MACE-MPA-0 (machine-learned potential) gives stannite-type SnMnCu2S4 (+0.75% equibiaxial strain in (001)) a volume of 20.7 Å3/atom.
DFT-LDA predicts that cubic BaZrO3 (Pm-3m) (-2% uniaxial strain along [111]) has a volume of 14.2 Å3/atom. As measured, unstrained BaZrO3 (Pm-3m) has a volume of 14.73 Å³/atom (diffraction).
DFT (PBEsol) gives WTa3ZrC5 (Cm) (+1.5% equibiaxial strain in (010)) a volume of 11.3 Å3/atom.
PET-OMat-S (machine-learned potential) predicts that Sn8AuCu (C222) has a volume of 25.6 Å3/atom.
GFN1-xTB (tight binding) predicts that GeSi2N4 (Pm) (-2% equibiaxial strain in (100)) has a volume of 11.5 Å3/atom.
MACE-MPA-0 (machine-learned potential) gives B2 CoHf (Pm-3m) (under 4 GPa pressure) (remark: not the ground state) a volume of 15.2 Å3/atom. Measurements on CoHf (Pm-3m) at ambient pressure find a volume of 15.84 Å³/atom (diffraction).
SevenNet-0 (machine-learned potential) predicts that NbRuO4 (Cmmm) (+1% equibiaxial strain in (001)) has a volume of 11.7 Å3/atom.
PET-OMat-S (machine-learned potential) gives Ag2Nb (I4/mmm) (under 9 GPa pressure) a volume of 16.6 Å3/atom.
MACE-MPA-0 (machine-learned potential) predicts that ordered BaHg0.5Zn0.5O2 (P2) (+4.5% equibiaxial strain in (100)) has a volume of 20.1 Å3/atom.
DFT (PBE) predicts that rutile-type RuO2 has a volume of 10.7 Å3/atom. Experimentally, RuO2 (P42/mnm) has a volume of 10.45 Å³/atom (diffraction).
DFT (PBE) gives MoNb (Cmmm) (+3% equibiaxial strain in (100)) a volume of 17.5 Å3/atom.
r2SCAN+D4 gives Ga2PAs (P3m1) a volume of 21.2 Å3/atom.
DFT (PBE) gives NiCuSe2S2 (P2/m) a volume of 18.2 Å3/atom.
PET-OMat-S (machine-learned potential) predicts that TiO2 (Pnma) (+1.5% biaxial strain in the (001) plane) has a volume of 17.2 Å3/atom. Experimentally, unstrained TiO2 (P42/mnm) has a volume of 10.38 Å³/atom (diffraction).
r2SCAN meta-GGA predicts that Hf3Si3N8 (C2) (under 10 GPa pressure) has a volume of 11.0 Å3/atom.
DFT (PBE) predicts that rock-salt MoC has a volume of 10.4 Å3/atom.
CHGNet 0.3.0 (machine-learned potential) gives ordered In0.5Ga0.25Al0.25P (R3m) a volume of 23.1 Å3/atom.
MACE-MPA-0 (machine-learned potential) predicts that SnTa3Se6 (P63/mcm) has a volume of 24.2 Å3/atom.
MACE-MPA-0 (machine-learned potential) gives CoTe (Cmcm) a volume of 17.7 Å3/atom.
MACE-MPA-0 (machine-learned potential) gives AgSeVO5 (Pbcm) (+0.75% biaxial strain in the (100) plane) a volume of 14.5 Å3/atom.
rigid-ion Morse (force field) predicts that Ti3SrBa2O9 (Cmmm) has a volume of 12.6 Å3/atom.
rev-vdW-DF2 gives ZrHf2Se6 (P-3m1) (+1.6% equibiaxial strain in (0001)) a volume of 26.0 Å3/atom.
MACE-MPA-0 (machine-learned potential) predicts that CdAu2Ni2Ge (P-6m2) has a volume of 15.7 Å3/atom.
PET-OMat-S (machine-learned potential) gives MnRu3O8 (C2/m) (+1.5% equibiaxial strain in (001)) a volume of 10.8 Å3/atom.
DFT (PBE) predicts that Al6Cu2Ru (Fmmm) has a volume of 16.6 Å3/atom.
DFT-LDA gives TiSiC2 (P3m1) (+1% biaxial strain in the (0001) plane) a volume of 11.5 Å3/atom.
DFT (PBEsol) gives PdCoFe2 (Cmmm) (-1% equibiaxial strain in (010)) a volume of 12.0 Å3/atom.
DFT (PBE) gives SiO2 (P6222) (-2% equibiaxial strain in (10-10)) a volume of 13.7 Å3/atom. In the lab, unstrained SiO2 (P6222) shows a volume of 13.23 Å³/atom (diffraction).
DFT (PBEsol) predicts that NbW2CN2 (P3m1) (at 2 GPa) has a volume of 12.2 Å3/atom.
r2SCAN meta-GGA predicts that cubic perovskite NbBaO3 (Pm-3m) has a volume of 13.8 Å3/atom. In experiments on it, the volume is 13.18 Å³/atom (diffraction).
SCAN gives InBNP (P3m1) a volume of 13.8 Å3/atom.
PET-OMat-S (machine-learned potential) predicts that ZrRuN2 (P-3m1) has a volume of 11.3 Å3/atom.